Computed values

- HfZr3CN3 (R3m), +1.5% uniaxial strain along [1-100]: DFT (r2SCAN) lattice constant a 3.287 Å, lattice constant c 31.80 Å, density 8.551 g/cm³, mean distance to the nearest neighbour 2.277 Å, shortest distance from C to its first shell of neighbours 2.293 Å, longest distance from C to its first shell of neighbours 2.317 Å
- NbSe$_2$, 2D slab, isotropic in-plane strain of +0.75%: DFT (r2SCAN) work function 5.73 eV
- SiO2 (I4/mmm), +1.5% biaxial strain in the (001) plane, other dimensions held: HSE06@PBE theoretical smallest direct gap 7.111 eV; vs experiment: unstrained SiO2 (P42/mnm): optical gap 8.75 eV (single crystal, 290 K, optical absorption threshold)
- luzonite-type GaIn$_3$As$_4$ (P$\bar{4}$3m): hybrid DFT (HSE06) theoretical smallest direct gap 0.626 eV; vs experiment: GaIn3As4 (alloy, F-43m): band gap 0.57 eV (13 K, photoluminescence)
- VSiC$_2$ (Pm): DFT (PBEsol) density 4.462 g/cm³, mean distance to the nearest neighbour 1.907 Å, lattice constant a 5.161 Å, lattice constant b 2.993 Å, lattice constant c 12.42 Å, β of the conventional cell 91.52 °
- SnSi$_9$ (I$\bar{4}$): PET-OMat-S (machine-learned potential) elastic constant C44 64.94 GPa, Poisson's ratio (Hill average) 0.226, Vickers hardness (empirical estimate) 8.093 GPa, longitudinal speed of sound in a polycrystal 7.282 km/s, transverse speed of sound in a polycrystal 4.335 km/s, elastic Debye temperature 512.8 K
- Hg$_3$CdSe$_4$ (P$\bar{4}$3m), under biaxial strain of -0.5% in the (001) plane: Stillinger-Weber (force field) volume 27.9 Å³/atom
- W2MoCrN4 (Cm), +1.5% biaxial strain in the (100) plane, other dimensions held: DFT (PBE) (remark: doubtful) mean distance to the nearest neighbour 2.124 Å, shortest distance from Cr to its first shell of neighbours 2.077 Å, longest distance from Cr to its first shell of neighbours 2.229 Å